Calculated properties

BaCaPbBi (space group Pmmm); r²SCAN+SOC; calculated E<sub>g</sub>: 0.00 eV
Pd<sub>3</sub>Se<sub>2</sub> (space group R32, rhombohedral); HSEsol; C<sub>33</sub>: 172.1 GPa; C<sub>44</sub>: 43.21 GPa; isotropic Poisson ratio (VRH): 0.345; longitudinal sound speed in the polycrystalline material: 4.268 km s⁻¹; transverse sound velocity v<sub>t</sub> of the polycrystalline aggregate: 2.076 km s⁻¹; Debye temperature (elastic): 264.3 K
YAuZnIn (space group F-43m, cubic); LDA; electronic DOS in a window of about ±0.2 eV centered on the Fermi energy: 0.315 states/eV per atom; average v<sub>F</sub>: 9.300 10⁵ m/s
La<sub>7</sub>Zn (space group Fm-3m, cubic); WC; calculated E<sub>g</sub>: 0.00 eV
Hf<sub>2</sub>Nb<sub>2</sub>In (space group I4/mmm, tetragonal); AM05; electronic DOS in a window of about ±0.4 eV centered on the Fermi energy: 0.860 states/eV per atom
PdNiSi<sub>2</sub> (space group Pmc2<sub>1</sub>, orthorhombic); PBEsol; electronic DOS in a window of about ±0.2 eV centered on the Fermi energy: 0.245 states/eV per atom
kesterite Cu2ZnGeS4 (space group I-4), -1.5% biaxial strain in the (110) plane; HSE06; unit cell dimension c: 10.40 Å; ρ: 4.396 g/cc; average nearest-neighbor distance: 2.261 Å; shortest Zn–neighbor distance in the first coordination shell: 2.324 Å; maximum distance from Zn to its first-shell neighbors: 2.330 Å; out-of-plane strain ε<sub>⊥</sub> for the (110) orientation: 1.157 % [expt.: unstrained Cu2ZnGeS4 (I-4): a = 5.342, c = 10.51 Å (X-ray diffraction); unstrained Cu2ZnGeS4 (orthorhombic, Pmn21): density 4.35 g/cm³]
CaZrN<sub>2</sub> (space group R-3m, rhombohedral); r2SCAN; average volume per atom: 13.3 Å3/atom
HfZr<sub>4</sub>S<sub>3</sub>Se<sub>7</sub> (space group P3m1, trigonal); rVV10 (remark: without LO-TO splitting); highest phonon wavenumber at q = 0 (without LO–TO splitting): 305 cm⁻¹
Zr<sub>6</sub>Zn<sub>2</sub>P (space group P-62m, hexagonal); PBEsol; average volume per atom: 19.2 Å3/atom
Mg<sub>4</sub>ZnSe<sub>5</sub> (space group I-4m2, tetragonal); HSE06; electron effective mass m*: 0.19 m₀
MnGa (space group Cmcm); HSE06; electronic DOS in a window of about ±0.2 eV centered on the Fermi energy: 0.435 states/eV per atom; spin polarisation in the vicinity of the Fermi level: -45.22 %; maximum atom-resolved spin moment: 4.064 Bohr magnetons
elpasolite CABB, pressurized to 4 GPa; PBEsol; compression modulus: 47 GPa [expt.: Cs2AgBiBr6 (Fm-3m) at ambient pressure: bulk modulus 27.3 GPa]
YSeCl (space group F-43m, cubic); evGW@r²SCAN; energy at which optical absorption first reaches 10 per micrometre: 4.916 eV; reflectivity at 589 nm: 14.87 %; refractive index at 589 nm: 2.255; absorption index k at 589 nm: 0.000; refractive index at 193 nm: 2.823; absorption index k at 193 nm: 1.661
Cs<sub>2</sub>MgTiTe<sub>4</sub> (space group I-42m, tetragonal); r2SCAN; electron effective mass m*: 1.19 m₀
lithium aluminum disulfide (space group P-3m1, trigonal); LDA (VWN); m<sub>h</sub>* (harmonic average over directions): 0.645 m₀